We ran DFT (PBEsol) on a (10-10)-oriented surface of wurtzite gallium(III) arsenide (thickness t = 13.8 Å) and found that its ionization potential is 4.9 eV. Experiment gives GaAs (F-43m) an ionisation energy of 5.47 eV (vacuum-cleaved surface).
We ran PBE+D3(BJ) on a (110) film of InAs (about 9 Å thick, with N for the outermost As) and found that its ionization potential is 4.8 eV.
When a (110)-oriented surface of Be3O4Zn [Amm2] (thickness t = 6.4 Å) is calculated with DFT (PBE), the ionization potential is 6.1 eV.
We ran DFT-LDA on a 2D form of MoSeTe [R3m] (thickness of 2 layers) (remark: doubtful) and found that its ionization potential is 5.5 eV.
We ran DFT (PBEsol) on a (11-20)-oriented surface of In2NSb [R3m] (thickness t = 3.9 Å) and found that its ionization potential is 5.0 eV.
When a sheet of 3R-MoS2 [R3m] (3 layers) is calculated with PBE0@PBE (remark: doubtful), the ionization potential is 5.9 eV. In experiments on MoS2 (2H monolayer, P63/mmc), the ionisation energy is 6.02 eV (monolayer, UPS).
We ran DFT (PBE) on a (11-20)-oriented surface of ordered In0.6Ga0.4As0.2Sb0.8 [R3m] (thickness t = 4.5 Å) and found that its ionization potential is 4.9 eV.
When a sheet of Al3BN4 is calculated with HSE06@PBE, the ionization potential is 6.2 eV.
We ran DFT (r2SCAN) on a 2D form of 2H-tin(IV) sulfide [P-3m1] (thickness of 4 layers) and found that its ionization potential is 6.9 eV. When SnS2 (P-3m1) is measured, the ionisation energy is 6.44 eV (single crystal, 300 K, slight surface contamination, possible band bending, XPS).
We ran PBE+D3(BJ) on a sheet of BiSbSe2Te [R3m] (2 layers) and found that its ionization potential is 5.3 eV.
We ran SCAN on a (010)-oriented surface of MgS3Zn2 [Cm] (thickness t = 17.2 Å) and found that its ionization potential is 6.2 eV.
We ran rev-vdW-DF2 on a 2D form of BiGeScTe4 [R3m] (1 layer thick) (remark: doubtful) and found that its ionization potential is 5.9 eV.
When a (110)-oriented surface of NbO4V [I41md] (thickness t = 4.7 Å) is calculated with WC, the ionization potential is 5.0 eV.
We ran DFT (PBE) on the (110) surface of Cs2TlFeF6 [Fm-3m] (13.3 Å film) and found that its ionization potential is 5.4 eV.
When the (0001) surface of InCu3O2 [R-3m] (6.5 Å film) is calculated with DFT (PBEsol), the ionization potential is 4.8 eV.
When a (001)-oriented surface of SnTe2 (tin ditelluride) [Pa-3] (thickness t = 14.9 Å) is calculated with DFT (r2SCAN), the ionization potential is 4.3 eV.